Simulation summary

Formula  Symmetry  Case  Method  Remark  Result  experiment
Si2SbAs3O14  #143  -  SCAN  doubtful: it includes the strain energy of another functional's geometry  formation enthalpy -1.72 eV per atom  -
hcp technetium  -  (0001) surface, 13.2-Å-thick slab  revPBE  doubtful: it includes the strain energy of another functional's geometry  specific surface energy 2.07 J m⁻²  -
gallium monophosphide  #156  Hg at the Ga position, substitution level 1/18  SevenNet-0+D3(BJ) (machine-learned potential)  -  substitution energy 1.37 eV  -
α-PbO2-type titanium(IV) oxide  -  (001) surface, 7.3-Å-thick slab  DFT (PBEsol)  -  valence band maximum below the vacuum level 6.67 eV  TiO2 (P42/mnm): ionisation energy 7.36 eV (single crystal, (001) face, photoelectron spectroscopy)
tungsten(IV) telluride  -  I at the Te position in a sheet, biaxial strain ε∥ = +2%, I doping level 7.14%  DFT (PBEsol)  -  thickness between the outermost atoms 3.593 Å; doped-site bond distance d_avg, averaged over the 3 nearest neighbours 2.760 Å; per-atom area change ΔA/A0 0.000 %  -
Al2Cu  #164  neutral interstitial Cu, in the copper-rich limit, using a cell of 27 atoms  MACE-MPA-0 (machine-learned potential)  -  defect formation enthalpy ΔHf 1.25 eV  -
ordered In0.5Ga0.5Se0.5Te0.5  #160  ultrathin sheet, N = 2 layers  r²SCAN+D3(BJ)  -  average nearest-neighbor distance ⟨dNN⟩ 2.634 Å; thickness between the outermost atoms 13.64 Å; average layer-to-layer distance 8.499 Å  -
rutile hafnium(IV) oxide  -  -  SevenNet-0 (machine-learned potential)  -  volume 12.7 Å³ per atom  HfO2 (P21/c): volume 11.53 Å³/atom (diffraction)
Li8Na4Hg3Pb  #221  -  PET-OMat-S (machine-learned potential)  -  G_VRH 8.41 GPa; VRH-averaged elastic modulus E 22.15 GPa; highest Γ-point phonon frequency of the simulation cell 296.4 cm^-1; energy of mixing ΔE_mix (reference states: Li2NaPb and Li2NaHg, both in space group Fm-3m) 6.006 meV/atom; VRH Poisson's ratio 0.317; longitudinal sound speed in the polycrystalline material 2.575 km/s  -
zinc-blende tin monocarbide  -  (110) surface, hydrogen-terminated film, 10.7 Å thick  GLLB-SC  -  calculated direct band gap 2.455 eV  -
Ga4AlSb5  Imm2  -  DFT (PBE)  -  G_VRH 27.96 GPa; VRH-averaged elastic modulus E 69.45 GPa  -
Fe2CuPdN  #123  -  SevenNet-l3i5 (machine-learned potential)  doubtful: the cell and its end members may not have kept one structure  energy of mixing ΔE_mix (reference states: Cu3PdN and Fe3PdN, both in space group Pm-3m) 0.192 meV/atom  -